Computed values

optB88-vdW predicts that CaWSe4 (I41/a) has a volume of 28 Å³/atom.

PET-OMat-S (machine-learned potential) predicts that ordered PbSe0.75S1.25 (Cm) has a volume of 28 Å³/atom.

rVV10 predicts that Hf2VSSe5 (P3m1) has a volume of 24 Å³/atom.

AM05 predicts that HfZn2Si (P4/mmm) has a volume of 15 Å³/atom.

optB88-vdW predicts that Hf4AuN2S (P-6m2) has a volume of 15 Å³/atom.

GGA-PBEsol predicts that BaZrN2 (P4/nmm) has a volume of 18 Å³/atom.

vdW-DF-cx predicts that SO2Cl2 (Fdd2) has a volume of 21 Å³/atom.

MACE-MPA-0 (machine-learned potential) predicts that CdPb3S4 (Pm-3m) has a volume of 26 Å³/atom.

r2SCAN+rVV10 gives LaRh2B2C (I4/mmm) a volume of 13 Å³/atom.

r2SCAN meta-GGA gives VPdPt2 (P4/mmm) a volume of 15 Å³/atom.

GGA-PBEsol predicts that ordered InP0.4As0.4Sb0.2 (Cm) (uniaxial [100] strain of +0.8%) has a volume of 28 Å³/atom.

bond-order (force field) gives sphalerite-type cadmium(II) selenide (-3% isotropic strain within the (111) plane) a volume of 27 Å³/atom. Experimentally, unstrained CdSe (P63mc) has a volume of 28.05 Å³/atom (diffraction).

GGA-PBEsol gives CsCl-type rhodium aluminide a volume of 13 Å³/atom.

MACE-MPA-0 (machine-learned potential) predicts that MnFe2Co3 (P4/mmm) (-1.2% isotropic strain within the (110) plane) has a volume of 12 Å³/atom.

r2SCAN+SOC predicts that ordered Hf0.5Zr1.5Pd (P4mm) has a volume of 20 Å³/atom.

GGA-PBEsol predicts that TiRhPtAl (I-4m2) has a volume of 14 Å³/atom.

r2SCAN meta-GGA gives B3N2P (C222) (P = 3 GPa) a volume of 8 Å³/atom.

r2SCAN meta-GGA predicts that MgGePAs (I212121) has a volume of 23 Å³/atom.

MACE-MPA-0 (machine-learned potential) gives Ba2SnS4 (Ama2) a volume of 31 Å³/atom. In the lab, Ba2SnS4 (Pna21) shows a volume of 29.54 Å³/atom (diffraction).

HSE06 hybrid DFT gives ordered Rb0.5K0.5Se0.5S0.5 (P3m1) a volume of 35 Å³/atom.

rev-vdW-DF2 gives ScNbGa (P4/nmm) (remark: doubtful: the cell isn't fully relaxed) a volume of 19 Å³/atom.

GGA-PBEsol gives In6PAs2Sb3 (P3m1) a volume of 31 Å³/atom.

TM predicts that ZnMoN2 (P63/mmc) (+0.75% biaxial strain in the (10-10) plane) has a volume of 10 Å³/atom.

r2SCAN meta-GGA predicts that TiRuFeGe (F-43m) (uniaxial [001] strain of +3%) has a volume of 13 Å³/atom.

HSEsol gives ordered Sn0.5Si0.5C3 (P3m1) a volume of 9 Å³/atom.

MACE-MPA-0 (machine-learned potential) gives Ca2RhAl3 (R-3m) a volume of 20 Å³/atom.

r2SCAN+D3(BJ)-ATM gives Ta2Se5 (Cmmm) a volume of 28 Å³/atom.

r2SCAN+rVV10 predicts that Ge2Ga2Se5 (R3m) has a volume of 22 Å³/atom.

GGA-PBEsol predicts that PdNiSn (P4/nmm) has a volume of 16 Å³/atom.

MACE-MPA-0 (machine-learned potential) predicts that MgCo2Al3 (P4/mmm) has a volume of 14 Å³/atom.

rVV10 predicts that Hf3S4Se2 (Cm) has a volume of 24 Å³/atom.

HISS predicts that YSc2Al6 (P6/mmm) has a volume of 19 Å³/atom.